DFT results

1. In₅GaNAs₅ [Cm], ε_[001] = -1.5%, uniaxial: PBEsol volume 25 Å³/atom
2. Zn₂Hg₂Se₃Te [Pm], ε_[100] = -2.4%, uniaxial: LDA volume 26 Å³/atom
3. WAl intermetallic [P6̄m2]: PBE volume 16 Å³/atom
4. MnGeO3 [R3c], at 2.5 GPa: PET-OMat-S (machine-learned potential) (remark: not the ground state) volume 10 Å³/atom; vs observed: MnGeO3 (Pbca) at ambient pressure: volume = 12.07 Å³/atom (diffraction)
5. Si [I4̄3m], external pressure of 1 GPa: PBE volume 22 Å³/atom; vs observed: Si (Fd-3m) at ambient pressure: volume = 20.02 Å³/atom (298 K, diffraction)
6. Ge₃C [P3m1]: PET-OMAD-S (machine-learned potential) volume 17 Å³/atom
7. Fe5Si3 [P63/mcm], -2% biaxial strain in the (0001) plane: PBE volume 11 Å³/atom; vs observed: unstrained Fe5Si3 (P63/mcm): volume = 11.58 Å³/atom (diffraction)
8. silver sulfide Ag₂S [Fm3̄m]: PBEsol volume 19 Å³/atom; vs observed: Ag2S (P21/c): volume = 18.93 Å³/atom (diffraction)
9. Si3C [P3m1], +0.8% biaxial strain in the (0001) plane: GFN1-xTB (tight binding) volume 17 Å³/atom
10. cesium manganese iodide CsMnI₃ [P6₃/mmc], +2% biaxial strain parallel to (0001): MACE-MPA-0 (machine-learned potential) volume 44 Å³/atom; vs observed: unstrained CsMnI3 (P63/mmc): volume = 40.42 Å³/atom (diffraction)
11. HfFeIn intermetallic [P2₁/m]: PBE volume 18 Å³/atom
12. strontium titanium tin oxide Sr₂TiSnO₆ [I4/m], ε_[001] = +2%, uniaxial: SevenNet-l3i5 (machine-learned potential) volume 13 Å³/atom
13. Ga₂NP [P3m1], ordered P3m1 structure with 50% unlike-atom pairs: PBE volume 16 Å³/atom
14. Cd₄ZnSeS₄ [Cm], ε_[010] = -1.2%, uniaxial: PBEsol volume 24 Å³/atom
15. zinc indium tin oxide ZnIn₂SnO₆ [P6̄m2]: PBEsol volume 13 Å³/atom
16. Cu [Fm-3m]: PBE volume 12 Å³/atom; vs observed: volume = 11.60 Å³/atom (diffraction)
17. niobium tin sulfide NbSn₃S₈ [R3̄m]: BLYP volume 27 Å³/atom
18. gallium antimonide GaSb, ε_[001] = -1.6%, uniaxial: PBE+D3 volume 30 Å³/atom
19. NiAgCu₄Al₂ intermetallic [R3m]: PBEsol volume 13 Å³/atom
20. MgLu₂Ga intermetallic [Fm3̄m]: r²SCAN+rVV10 volume 22 Å³/atom
21. TaAs [I41md], -2.25% biaxial strain in the (001) plane: PBE volume 17 Å³/atom
22. Ba₃Al₂Sn₂ intermetallic [Immm]: PBEsol volume 35 Å³/atom; vs observed: volume = 35.41 Å³/atom (diffraction)
23. WReO6 [P4/mmm], at 12 GPa: PET-MAD-S 1.6 (machine-learned potential) volume 13 Å³/atom
24. Cd₅S₃Se₂ [R3m], +3% biaxial strain parallel to (0001): PET-MAD-S 1.6 (machine-learned potential) volume 28 Å³/atom
25. Ga2AlPAs2 [P3m1], +0.75% biaxial strain in the (11-20) plane: PBEsol volume 22 Å³/atom
26. barium strontium titanium oxide BaSrTi₂O₆ [Imm2]: SevenNet-l3i5+D3(BJ) (machine-learned potential) volume 13 Å³/atom
27. LaScPb [I4/mmm]: PET-OMAD-S (machine-learned potential) volume 29 Å³/atom
28. iridium tungsten oxide IrWO₅ [Amm2]: vdW-DF volume 14 Å³/atom
29. SiSe2 [P3121]: PET-OMat-S+D3(BJ) (machine-learned potential) volume 25 Å³/atom; vs observed: SiSe2 (Ibam): volume = 28.28 Å³/atom (diffraction)
30. InGa3O6 [Cm], -0.5% biaxial strain in the (010) plane: PBEsol volume 12 Å³/atom
31. hcp Li: r²SCAN volume 21 Å³/atom; vs observed: volume = 21.34 Å³/atom (78 K, diffraction)
32. Y₂Ni₂SiTe [R3m]: LDA volume 19 Å³/atom